Computed values

PBEsol gives the (10-10) surface of hcp Sr (P63/mmc) (3.6 Å film) a work function φ of 2.66 eV. As measured, Sr (fcc, Fm-3m) has a work function of 2.6 eV.
LDA predicts that the (0 0 1) facet of monoclinic AsGaTa (C2, No. 5) (4.5 Å thick layer) has a work function φ of 4.07 eV.
LDA predicts that the (1 0 0) facet of orthorhombic Al2GaPtRu2 (Cmmm, No. 65) (6.4 Å thick layer) has a work function φ of 4.90 eV.
r2SCAN predicts that the (1 0 0) facet of orthorhombic CNTi2 (Pmmn, No. 59) (9.0 Å thick layer) has a work function φ of 3.58 eV.
r2SCAN predicts that the (1 0 0) facet of tetragonal CoNi2Si6 (I4/mmm, No. 139) (3.8 Å thick layer) has a work function φ of 4.57 eV.
revPBE gives the (1 1 0) facet of cubic PtSiTi (F-43m, No. 216) (6.3 Å thick layer) a work function φ of 4.00 eV.
PBE gives the (010) surface of PtNiGeSi (P21/m) (7.2 Å film) a work function φ of 4.70 eV.
r2SCAN gives the (11-20) facet of trigonal AlCo2 (P-3m1, No. 164) (5.9 Å thick layer) a work function φ of 4.89 eV.
r2SCAN predicts that Cl substituting for Se (next to 2 Ti and 1 Zr) in a sheet of ZrTiSe4 (1 in 24) has a work function φ of 5.28 eV.
PW91 gives the (110) surface of NbC (F-43m) (5.1 Å film) a work function φ of 3.96 eV. When NbC (Fm-3m) is measured, the work function is 3.8 eV.
PBE gives the (1 1 0) facet of B1 NSc (8.0 Å thick layer) a work function φ of 3.17 eV.
PBE gives the (0 0 1) facet of B1 ScSe (5.4 Å thick layer) a work function φ of 3.38 eV.
PBEsol gives a thin film exposing the (001) face of Ag2In5 (parent-cubic {210} orientation, thickness of about 7 Å, with replacement of the outermost indium by gold) a work function φ of 4.23 eV.
PBE gives a two-dimensional structure of SSnTe a work function φ of 5.15 eV.
PBE predicts that the (1 0 0) facet of orthorhombic HfW (Cmmm, No. 65) (10.0 Å thick layer) has a work function φ of 3.67 eV.
PBE predicts that a sheet of TaMo3Se5S3 (remark: doubtful) has a work function φ of 5.45 eV.
PBE predicts that the (1 1 0) facet of B2 AlNi (10.2 Å thick layer) has a work function φ of 4.77 eV. In experiments on it, the work function is 4.81 eV (CsCl structure (B2), (110) face, photoemission low-energy cutoff).
LDA gives the (0 1 0) facet of orthorhombic AgMo4 (Fmmm, No. 69) (8.8 Å thick layer) a work function φ of 4.95 eV.
vdW-DF predicts that the (0 0 1) facet of Ag (8.1 Å thick layer) has a work function φ of 4.01 eV. Experimentally, the (001) surface of Ag (Fm-3m) has a work function of 4.64 eV (fcc, single crystal, (001) face).
PBE predicts that the (0 1 0) facet of orthorhombic In2NPSr4 (Amm2, No. 38) (7.9 Å thick layer) has a work function φ of 2.85 eV.
LDA predicts that the (0 0 1) facet of orthorhombic Mo2W (Cmcm, No. 63) (8.9 Å thick layer) has a work function φ of 4.59 eV.
RPBE predicts that the (1 0 0) facet of tetragonal CPb3Si2 (I-4m2, No. 119) (6.2 Å thick layer) has a work function φ of 3.87 eV.
RPBE predicts that the (11-20) facet of WC-type NV (P-6m2, No. 187) (5.5 Å thick layer) has a work function φ of 3.93 eV. Measurements on NV (Fm-3m) find a work function of 3.56 eV.
PBEsol predicts that the (0 1 0) facet of orthorhombic NiPtSi2 (Pmc21, No. 26) (11.6 Å thick layer) has a work function φ of 4.76 eV.
PBE predicts that S(Sb)⁰ (3-fold site) in a sheet of Bi2S3Sb2SeTe2 (20-atom supercell) (remark: doubtful) has a work function φ of 5.58 eV.
PBE predicts that the (11-20) facet of rhombohedral Au2In3Sn (R3m, No. 160) (4.6 Å thick layer) has a work function φ of 4.12 eV.
r2SCAN predicts that the (0 1 0) facet of monoclinic ordered Sc0.5In0.5N (C2/m, No. 12) (4.8 Å thick layer) has a work function φ of 4.13 eV.
PBEsol predicts that the (0 0 1) facet of tetragonal Hf2N3Ti (I4/mmm, No. 139) (6.7 Å thick layer) has a work function φ of 2.43 eV.
PBEsol gives a two-dimensional structure of C (remark: doubtful) a work function φ of 4.31 eV.
PBE+D3(BJ) gives a two-dimensional structure of monoclinic ordered ZrSe1.5Te0.5 (Cm, No. 8) (number of layers: 2) a work function φ of 5.03 eV.
RPBE predicts that the (11-20) surface of RhCo (P-6m2) (5.3 Å film) has a work function φ of 4.34 eV.
PBEsol gives the (11-20) facet of rhombohedral CGePb2 (R3m, No. 160) (4.9 Å thick layer) a work function φ of 4.13 eV.